Simulation summary

GaInZn3O6 (space group #160), [1-100] axis strained uniaxially by +3.6% | GGA-PBEsol | mean electron mass 0.18 electron masses [observed: unstrained GaInZn3O6 (R-3m): electron mass = 0.2 m_e (Seebeck coefficient against carrier density)]
half-Heusler CoTiSb, under 2 GPa | GGA-PBEsol | mean electron mass 2.04 electron masses
HfGeTi2S8 (space group Pmm2) | r²SCAN+rVV10 | mean electron mass 0.99 electron masses
ordered Cd0.875Zn0.125S (space group #156) | DFT-LDA | mean electron mass 0.11 electron masses
AlBiO3 (space group #160), under 2.5 GPa | PBEsol+D3(BJ) | mean electron mass 0.29 electron masses
SnTiBa2O6 (space group #38), [001] axis strained uniaxially by +1% | GGA-PBE | mean electron mass 0.45 electron masses
ordered AlP0.75As0.25 (space group #38) | r²SCAN+rVV10 | mean electron mass 0.30 electron masses
SnO2 (space group C2), -1% biaxial strain in the (001) plane | GGA-PBEsol | mean electron mass 0.57 electron masses [observed: unstrained SnO2 (rutile, P42/mnm): electron mass = 0.24 m_e]